Benchmark for As4S4 (C2/c)

Formation energy: calculated: r²SCAN+D4 -0.162 eV/atom; r²SCAN+rVV10 -0.159 eV/atom; r²SCAN+D3(BJ) -0.205 eV/atom; rev-vdW-DF2 -0.186 eV/atom; SCAN+rVV10 -0.211 eV/atom; DFT (r2SCAN) -0.165 eV/atom | lab: -31 kJ/mol for AsS, or -0.161 eV/atom (formation enthalpy, β, 298.15 K); -134.7 kJ/mol, or -0.1745 eV/atom (formation enthalpy, 298.15 K, fluorine bomb calorimetry); -33.6 kJ/mol for AsS, or -0.174 eV per atom (formation enthalpy, at 298 K, by fluorine bomb calorimetry)
Volume: calculated: r²SCAN+D4 25.41 Å³/atom; rev-vdW-DF2 24.84 Å³/atom; r²SCAN+rVV10 25.06 Å³/atom; r²SCAN+D3(BJ) 24.94 Å³/atom; HSE06+D3 26.97 Å³/atom; DFT (LDA) 21.65 Å³/atom; SCAN+rVV10 25.01 Å³/atom; MACE-MPA-0+D3(BJ) (machine-learned potential) 24.61 Å³/atom; DFT (r2SCAN) 27.35 Å³/atom | lab: 25.21 Å³/atom (diffraction); 25.38 Å³/atom (diffraction); 25.36 Å³/atom (diffraction); 25.07 Å³/atom (diffraction)
Bulk modulus: calculated: r²SCAN+D4 12 GPa; DFT (r2SCAN) 7 GPa | lab: 10.9 GPa (single crystal, high-pressure single-crystal X-ray diffraction)
Highest zone-center phonon (calculated without LO-TO splitting): calculated: r²SCAN+rVV10 381 cm⁻¹ | lab: 383 cm⁻¹ (Raman)